First-principles data

MgCd6Se6Te (#160), neutral magnesium antisite on the cadmium site (site 5 of 6), 42-atom cell, μ_i = μ_i(pure element) by r²SCAN -> ΔE_f -1.37 eV
Sc3Ta2NbC6 (#12), (0 1 0) slab, film 4.8 angstroms in thickness by PBEsol -> density of states within about 0.2 eV of the Fermi energy 0.466 states/eV per atom
Sc4GaAl3N8 (Cm), neutral H interstitial, 32-atom cell, from the pure elements by PET-OMat-S (machine-learned potential) -> ΔE_f 1.01 eV
ZrRu2Sn (P4/mmm), neutral O interstitial, 32-atom cell, from the pure elements by MACE-MPA-0 (machine-learned potential) -> ΔE_f -0.73 eV
MgZn3O4 (C2/m) by HSE06 -> calculated minimum direct band gap 3.137 eV; vs measured: Mg0.25Zn0.75O (alloy, wurtzite, P63mc): band gap = 3.8 eV (film, 300 K, optical absorption)
Au2ZnSiSe4 (Pmn21) by HSE06 -> ΔH_f -0.36 eV/atom
CaMg4Au2 (#136), (0 0 1) slab, film 8.9 angstroms in thickness by HSE06 -> density of states within about 0.2 eV of the Fermi energy 0.252 states/eV per atom
magnesium orthosilicate (#36), cobalt substituting for magnesium (6-fold site), 12.5% Co doping by PBEsol (remark: doubtful) -> calculated largest gap near E_F 1.318 eV; vs measured: undoped Mg2SiO4 (forsterite, Pnma): optical gap = 7.5 eV (single crystal, onset of absorption, possibly excitonic, band gap may be higher, optical transmission)
D024 TiPt3, gold substituting for platinum (site 1 of 2), 2.78% Au doping by HISS -> density of states within about 0.4 eV of the Fermi energy 0.238 states/eV per atom
TlBO3 (#167) by r²SCAN -> calculated VBM–CBM gap 1.18 eV
Ru2In3Pb (#69) by PBEsol (remark: doubtful: the cell and its end members may not have kept one structure) -> mixing enthalpy with respect to P4/mmm RuIn2 and P4/mmm RuPb2 17.97 meV/atom
CoCuSn4 (R-3m) by LDA (remark: doubtful: it includes the strain energy of another functional's geometry) -> ΔH_f -0.09 eV/atom
r-TiAl2, (0 0 1) slab, film 12.1 angstroms in thickness by r²SCAN -> electron work function 4.35 eV
ordered GaP0.8Sb0.2 (#8), (0 1 0) slab, film 3.9 angstroms in thickness by HSE06 -> calculated VBM–CBM gap 2.40 eV
In5Sn3 (#123), neutral indium vacancy (site 1 of 3), supercell size: 32 atoms, chemical potential limit: Sn-rich by PBEsol -> ΔE_f 0.43 eV
scandium aluminate perovskite, iron substituting for aluminum, substitution level 1/8 by PBEsol -> cell spin magnetic moment 5 Bohr magnetons, maximum site-projected spin moment 3.854 Bohr magnetons